DFT (PBE) run on C4Sn (space group R3m, #160) finished: mass density = 5.843 g/cc, mean nearest-neighbor separation = 1.799 angstrom, unit cell dimension a = 2.718 angstrom, c = 44.43 angstrom, average Sn-site bond length (4 nearest neighbors) = 2.490 angstrom
DFT (PBEsol) run on Cl2Ga (space group Pnna, #52), under biaxial strain of -1.5% in the (001) plane finished: effective mass of electrons = 0.87 m0
DFT (PBEsol) run on antiperovskite AlCSc3 (space group Pm-3m, #221) finished: volume = 17.9 Å^3/atom
LDA+U run on cubic BaO3Ti finished: calculated electronic band gap = 2.15 eV [experiment: band gap 3.41 eV (thermal gap from high-temperature equilibrium conductivity (above 600 C), conductivity minimum vs PO2)]
DFT (PBEsol) run on purple plague (AuAl2) (space group Fm-3m) finished: DOS within ~0.2 eV of EF = 0.301 states/eV per atom, Fermi velocity averaged over the Fermi surface = 10.96 10⁵ m/s, temperature of fusion (T_fus) = 1209 K [experiment: melting point 1333 K]
DFT (r2SCAN) run on LuYAl2O6 (space group Imm2) finished: lowest zone-center optical phonon frequency (negative if imaginary) = 79.82 cm^-1
r2SCAN+D3(BJ) run on Hf2S5SeZr (space group P3m1, #156), under biaxial strain of +0.75% in the (0001) plane finished: (0001) out-of-plane strain = -0.319 %
PBE+U run on zinc blende SZn (space group F-43m, #216) finished: calculated direct band gap = 2.293 eV [experiment: band gap 3.6 eV (sphalerite, at Γ)]
DFT-LDA run on AlGaIn2O6 (space group Cm, #8) finished: calculated electronic band gap = 1.87 eV
GFN1-xTB (tight binding) run on beta-N4Si3 (space group P63/m, #176), initial structure: P63/m finished: volume = 11.3 Å^3/atom [experiment: volume 10.42 Å³/atom (diffraction)]
PBE0@PBE run on Cl2Mg, freestanding sheet finished: E_vac − E_CBM = 1.35 eV
DFT (PBEsol) run on Ge4Ni3Ru5 (space group Pmm2, #25) finished: enthalpy of formation = -0.10 eV atom⁻¹
DFT (PBE) run on Sn3S2Se4 (space group C2/m) finished: calculated direct band gap = 0.931 eV
MACE-MPA-0 (machine-learned potential) run on MgOP4Y4 (space group P-43m, #215) finished: polycrystalline shear modulus in the Voigt-Reuss-Hill approximation = 31.44 GPa, E_Hill = 82.41 GPa, second-order elastic constant C11 = 84.19 GPa, second-order elastic constant C12 = 66.67 GPa, second-order elastic constant C44 = 68.35 GPa
DFT (PBE) run on Cu2InO4Sc (space group P-3m1, #164) finished: unit cell dimension a = 3.302 angstrom, c = 11.59 angstrom, mass density = 5.327 g/cc, mean nearest-neighbor separation = 1.927 angstrom, smallest first-neighbour distance of copper = 1.838 angstrom, longest Cu–X distance (X = first-shell neighbor) = 1.857 angstrom
PET-MAD-S 1.6 (machine-learned potential) run on BiSbTe3, sheet, +0.5% biaxial strain in its plane finished: lowest zone-center optical phonon frequency (negative if imaginary) = 40.03 cm^-1
DFT (PBEsol) run on CrN (space group P63/mmc, #194) finished: volume = 7.8 Å^3/atom [experiment: CrN (Fm-3m): volume 8.92 Å³/atom (diffraction)]
DFT (PBEsol) run on cubic CaTiO3 (space group Pm-3m), at 8 GPa finished: volume = 10.9 Å^3/atom [experiment: CaTiO3 (Pnma) at ambient pressure: volume 11.17 Å³/atom (diffraction)]
mBJ run on stannite Cu2GeHgS4, ε = +2.25% along [110], all other strain components zero finished: calculated direct band gap = 0.480 eV [experiment: unstrained Cu2GeHgS4 (high-temperature orthorhombic, Pmn21): band gap 1.6 eV]
EAM (force field) run on FeNi (space group P4mm, #99), under biaxial strain of -1% in the (001) plane finished: volume = 10.5 Å^3/atom [experiment: unstrained FeNi (P4/mmm): volume 11.49 Å³/atom (diffraction)]
PET-MAD-S 1.6 (machine-learned potential) run on CuNiSeTe (space group R3m, #160), under 4 GPa pressure finished: volume = 17.2 Å^3/atom
DFT (PBEsol) run on Al3InO6 (space group Cm, #8), under biaxial strain of -2.25% in the (100) plane, other dimensions fixed finished: mean nearest-neighbor separation = 1.800 angstrom, smallest first-neighbour distance of aluminum = 1.738 angstrom, longest Al–X distance (X = first-shell neighbor) = 2.007 angstrom
SevenNet-0 (machine-learned potential) run on AgF4Sb (space group R-3m, #166) finished: second-order elastic constant C44 = 16.04 GPa
DFT (PBE) run on CrPdOSe (space group Pm) (remark: doubtful: it includes the strain energy of another functional's geometry) finished: enthalpy of formation = -0.61 eV atom⁻¹